DFT results

- hexagonal Nd₃Ni₁₃B₂ [P6/mmm, hexagonal]: rev-vdW-DF2 volume 13.1 Å³ per atom; vs measured: volume = 13.14 Å³/atom (diffraction)
- monoclinic Ag₂In₂GeSe₆ [Cc, monoclinic]: r2SCAN volume 26.9 Å³ per atom; vs measured: volume = 25.76 Å³/atom (diffraction)
- half-Heusler titanium cobalt antimonide: LAK spin moment of Ti 0.00 μB, spin moment of Co 0.00 μB
- orthorhombic SrSn₂Se₄ [Fdd2, orthorhombic]: HSE06+D3 (remark: it relaxed far from the starting structure) calculated band gap 1.82 eV
- L10 platinum manganese: RPBE spin moment of Mn 3.80 μB; vs measured: ordered moment = 4.3 μB (for Mn, atomically ordered)
- ReO3-type scandium fluoride: r2SCAN+D3 bulk modulus 100 GPa; vs measured: bulk modulus = 60 GPa (powder, high-pressure diffraction in silicone oil)
- huanzalaite (magnesium tungstate): r2SCAN volume 11.0 Å³ per atom; vs measured: volume = 10.98 Å³/atom (diffraction)
- BaSO4 [Pnma]: PBE volume 15.1 Å³ per atom; vs measured: volume = 14.44 Å³/atom (293 K, diffraction)
- trirutile cobalt tantalate: HSE06 calculated least direct gap 4.00 eV; vs measured: band gap = 3.22 eV (trirutile, powder, UV-Vis diffuse reflectance)
- perovskite YTiO3 [Pnma]: r2SCAN+rVV10 elastic constant C33 300 GPa, elastic constant C44 77.5 GPa, elastic constant C66 102 GPa
- cubic zirconium dodecaboride [Fm-3m, cubic]: optB86b-vdW formation energy -0.24 eV per atom
- magnesite (magnesium carbonate) [R-3c, rhombohedral]: vdW-DF2 bulk modulus 105 GPa; vs measured: bulk modulus = 113.8 GPa (calcite-type rhombohedral, acoustic measurement)
- hexagonal Fe₂Mo₃O₈ [P6₃mc, hexagonal]: r2SCAN formation energy -1.88 eV per atom
- corundum-type titanium(III) oxide: HSE06 spin moment of Ti 0.59 μB
- cubic KTO [Pm-3m, cubic]: r2SCAN0 Debye temperature 641 K; vs measured: Debye temperature = 594 K (cubic perovskite, from elastic constants)
- HfRh [Pm-3m]: PBE+D3 longitudinal speed of sound 4.02 km/s, transverse speed of sound 1.33 km/s, Debye temperature 158 K; vs measured: HfRh (phase not stated): Debye temperature = 270 K (calorimetric, annealed 3 h at 1600 C)